First-principles data

Crystal; Symmetry; Case; Theory; Result; measured
cubic SrZrO3; Pm-3m; -; r2SCAN; mean atomic volume 14.3 Å^3/atom; SrZrO3 (Pnma): volume = 13.79 Å³/atom (diffraction)
K2PdNi3O6; C2/m, no. 12; -; r2SCAN; largest local spin magnetic moment μ_spin 0.070 μ_B; -
Ga2AlAs3; Imm2; +0.8% biaxial strain in the (001) plane; PBEsol; mean atomic volume 23.2 Å^3/atom; -
TaNb3N4; Pmm2, no. 25; (001) in-plane biaxial strain of -3%, no out-of-plane cell relaxation; PET-OMAD-S (machine-learned potential); "elastic strain energy 44.13 meV per atom; average in-plane normal stress (+ tensile, − compressive) -24.38 GPa"; -